{"compound": "L21 GaVMn2", "method": "HSE06+D3", "total magnetic moment per atom [μ_B/atom]": 1.27, "measured": "saturation moment per atom = 0.415 μB (L2_1)"}
{"compound": "Li2WO3(TeO3)", "space_group": "P21/c", "method": "r²SCAN+D3", "ΔE_f [eV/atom]": -2.04}
{"compound": "K2Te", "space_group": "Fm-3m", "method": "r²SCANh", "a [Å]": 8.179, "measured": "a = 8.152 Å (antifluorite)"}
{"compound": "perovskite barium metastannate", "method": "optB86b-vdW", "calculated direct gap E_g^dir [eV]": 1.22, "measured": "smallest direct gap = 3.1 eV (cubic perovskite, single crystal, optical transmission)"}